First-principles data

With DFT (PBEsol), we obtain for perovskite CsCdF₃ (-1% uniaxial strain along [110]) a lowest zone-center optical phonon frequency (negative if imaginary) of 75.17 cm-1.
Calculations on GeSiO₄ (C2) (-1.2% biaxial strain in the (001) plane) with vdW-DF-cx (remark: doubtful) yield a hole effective mass (harmonic mean over directions) of 3.284 m_0.
With DFT (r2SCAN), we obtain for CoNi₄Cu₅ (P6̄m2) (remark: doubtful) a N(E) within ~0.2 eV of E_F of 1.083 states/eV per atom.
Calculations on MgSnO₂ (Cm) with DFT (PBE) yield an E_f of -1.81 eV per atom.
With GW (G0W0 from PBE), we obtain for LiF (Fm3̄m) a theoretical minimum direct energy gap of 13.58 eV. Experiment gives it a band gap of 13.6 eV (NaCl structure).
With SevenNet-0 (machine-learned potential), we obtain for TaNbO₅ (Pmn2₁) a cell volume per atom of 14.4 Å3/atom.
Calculations on Mo₂S₃Se (P3m1) (+1% uniaxial strain along [1-100], other dimensions held) with GFN1-xTB (tight binding) (remark: doubtful: it relaxed to a cell whose proportions differ from the given one's by over 8%) yield a theoretical minimum direct energy gap of 0.888 eV.
Calculations on FeRu (P4/mmm) (-1% uniaxial strain along [100]) with DFT (PBE) (remark: doubtful; without LO-TO splitting) yield an ω_max(Γ) of 166 cm-1.
Calculations on InGaP2 (P-4m2) (on the lattice of InGaAs2) with MACE-MPA-0 (machine-learned potential) yield a lowest zone-center optical phonon frequency (negative if imaginary) of 88.28 cm-1.
With GFN1-xTB (tight binding), we obtain for SnSi₅C₆ (R3) (+0.8% biaxial strain in the (0001) plane) a conduction-band effective mass of 0.63 m_0.
Calculations on Ag₆GeWS₈ (Pm) with PET-OMat-S (machine-learned potential) yield a lowest zone-center optical phonon frequency (negative if imaginary) of 18.57 cm-1.
Calculations on alpha-MgSO₄ (+0.8% uniaxial strain along [010]) with DFT (PBEsol) yield a cell length a of 5.164 angstrom, a b of 7.973 angstrom, a c lattice constant of 6.471 angstrom, a mass density of 3.001 g/cm^3, a mean nearest-neighbour distance of 1.568 angstrom and a shortest O–neighbor distance in the first coordination shell of 1.460 angstrom. Measurements on MgSO4 (Cmcm) find a = 5.175, b = 7.876, c = 6.495 Å (300 K, diffraction, on the paper's own axes). Measurements on unstrained MgSO4 (Cmcm) find a density of 2.93 g/cm³.
Calculations on PbGe2SiO8 (C2) with DFT (PBE) (remark: doubtful) yield a hole effective mass (harmonic mean over directions) of 4.553 m_0.
Calculations on Li₂MnV₃O₈ (R3m) with DFT (PBEsol) yield a maximum spin magnetic moment on a single atom of 4.082 μB.
With DFT (r2SCAN), we obtain for MgCdHg₂Te₄ (Pmm2) a cell volume per atom of 35.0 Å3/atom.
Calculations on Na₂GeO₃ (Cmc2₁) with DFT (PBEsol) yield a hole effective mass (harmonic mean over directions) of 3.266 m_0.